Simulation summary

Task: estimate the DFT-PBE result for monoclinic Ga<sub>3</sub>AlP<sub>3</sub>As (space group Cm) (-1.5% biaxial strain in the (001) plane).
Answer: electron effective mass m* 0.14 m_e

Q: What does DFT-PBEsol give for tetragonal Ge<sub>2</sub>ZrTiO<sub>6</sub> (space group I4mm)?
A: The electron effective mass m* is 0.43 m_e.

Q: What does MS2 give for rhombohedral tungsten disulfide?
A: The electron effective mass m* is 0.53 m_e.

Task: estimate the DFT-PBE result for olivine-type Mg<sub>2</sub>SnS<sub>4</sub> (-1.2% uniaxial strain along [010]).
Answer: electron effective mass m* 0.29 m_e

Q: What does DFT-PBEsol give for trigonal MgCd<sub>2</sub>Te<sub>3</sub> (space group P3m1) (-2.4% uniaxial strain along [11-20])?
A: The electron effective mass m* is 0.09 m_e.

Task: estimate the DFT-PBE result for ScAlN2 (space group Cm) (-1% biaxial strain in the (010) plane).
Answer: electron effective mass m* 0.82 m_e

Task: estimate the PBE+D3(BJ) result for rhombohedral gallium(II) sulfide (space group R-3m) (-1.2% biaxial strain in the (0001) plane).
Answer: electron effective mass m* 0.50 m_e

Task: estimate the DFT (r2SCAN) result for orthorhombic IrHf<sub>2</sub>TaO<sub>8</sub> (space group Cmm2).
Answer: electron effective mass m* 0.65 m_e

Task: estimate the mBJ result for chalcopyrite magnesium silicon phosphide (-1.5% biaxial strain in the (001) plane).
Answer: electron effective mass m* 0.39 m_e

Task: estimate the DFT-PBE result for cubic KTO (space group Pm-3m) (+2.4% biaxial strain in the (111) plane) (remark: doubtful: the result may have an error that comes from the set-up or the analysis).
Answer: electron effective mass m* 0.42 m_e
Experiment gives unstrained KTaO3 (perovskite, Pm-3m) an electron mass of 0.8 m_e (density-of-states, Seebeck coefficient).

Task: estimate the PBEsol+D3(BJ) result for cubic Sr<sub>3</sub>AsSb (space group Pm-3m) (at 1 GPa) (remark: doubtful: the gap is so narrow that the bands may be inverted).
Answer: electron effective mass m* 0.04 m_e

Task: estimate the MS2 result for hexagonal K<sub>5</sub>CuSe<sub>3</sub> (space group P-62m).
Answer: electron effective mass m* 0.29 m_e

Task: estimate the DFT-PBEsol result for monoclinic LaGe<sub>2</sub>TaO<sub>6</sub> (space group C2/m).
Answer: electron effective mass m* 0.54 m_e

Q: What does DFT-PBEsol give for rhombohedral ordered Mg<sub>0.4</sub>Zn<sub>0.6</sub>S (space group R3m) (+1.5% biaxial strain in the (0001) plane)?
A: The electron effective mass m* is 0.19 m_e.

Q: What does DFT (r2SCAN) give for orthorhombic Ba<sub>2</sub>ScTaO<sub>6</sub> (space group Pmm2) (+1.5% uniaxial strain along [100]) (remark: doubtful)?
A: The electron effective mass m* is 0.56 m_e.

Task: estimate the optB88-vdW result for triclinic Zr<sub>3</sub>Se<sub>2</sub>S<sub>4</sub> (space group P-1) (+1% biaxial strain in the (001) plane) (remark: doubtful).
Answer: electron effective mass m* 0.64 m_e

Task: estimate the DFT-PBE result for Rb6PbO5 (space group I4mm).
Answer: electron effective mass m* 0.45 m_e

Task: estimate the DFT (r2SCAN) result for ScLuAl2O6 (space group P21/c).
Answer: electron effective mass m* 0.55 m_e

Q: What does PW91 give for orthorhombic TiMoN<sub>2</sub>F<sub>4</sub> (space group Amm2) (remark: doubtful)?
A: The electron effective mass m* is 0.62 m_e.

Task: estimate the DFT-PBEsol result for tetragonal GeZrO<sub>4</sub> (space group P-4m2).
Answer: electron effective mass m* 0.25 m_e

Task: estimate the GLLB-SC result for Mg2CdHgTe4 (space group Cm) (+1% biaxial strain in the (010) plane).
Answer: electron effective mass m* 0.14 m_e

Q: What does GLLB-SC give for monoclinic ordered Ge<sub>0.5</sub>Si<sub>0.5</sub>O<sub>2</sub> (space group P2<sub>1</sub>)?
A: The electron effective mass m* is 0.67 m_e.

Q: What does GLLB-SC give for CaAl2ZrO6 (space group R32)?
A: The electron effective mass m* is 1.89 m_e.

Q: What does DFT-PBE give for rhombohedral CsTlPb<sub>2</sub>F<sub>6</sub> (space group R3)?
A: The electron effective mass m* is 0.85 m_e.

Q: What does DFT-PBE give for zinc-blende GaAs (space group F-43m) (-2.4% biaxial strain in the (001) plane, other dimensions held)?
A: The electron effective mass m* is 0.03 m_e.
Experiment gives unstrained GaAs (zinc blende, F-43m) an electron mass of 0.067 m_e (literature value).

Q: What does DFT-PBE give for monoclinic RbKLa<sub>2</sub>S<sub>4</sub> (space group C2/m) (remark: doubtful)?
A: The electron effective mass m* is 0.71 m_e.

Q: What does r2SCAN+rVV10 give for monoclinic Sc<sub>3</sub>YB<sub>2</sub>N<sub>6</sub> (space group Cm) (-1% biaxial strain in the (100) plane)?
A: The electron effective mass m* is 1.19 m_e.

Task: estimate the DFT-PBE result for monoclinic InGaAlN<sub>3</sub> (space group Cm) (+3.38% shear strain between [001] and [010]).
Answer: electron effective mass m* 0.13 m_e

Q: What does vdW-DF give for trigonal Cs<sub>4</sub>RhCuC<sub>4</sub> (space group P-3m1) (+4.5% biaxial strain in the (11-20) plane) (remark: doubtful)?
A: The electron effective mass m* is 0.65 m_e.

Q: What does LAK give for hexagonal ordered Sc<sub>0.875</sub>Ga<sub>0.125</sub>N (space group P-6m2)?
A: The electron effective mass m* is 0.58 m_e.

Q: What does DFT-PBE give for orthorhombic K<sub>2</sub>Au<sub>4</sub>CdS<sub>4</sub> (space group Ibam) (remark: doubtful)?
A: The electron effective mass m* is 0.58 m_e.

Q: What does DFT-PBEsol give for K3NbO8 (space group I-42m) (+1% biaxial strain in the (110) plane)?
A: The electron effective mass m* is 2.20 m_e.